Measurements on GeS (Pnma) find a band gap of 1.59 eV (single crystal, room-temperature absorption).
Q: What does rVV10 give for germanium(II) sulfide (space group P4/nmm)?
A: The theoretical bandgap energy is 0.63 eV.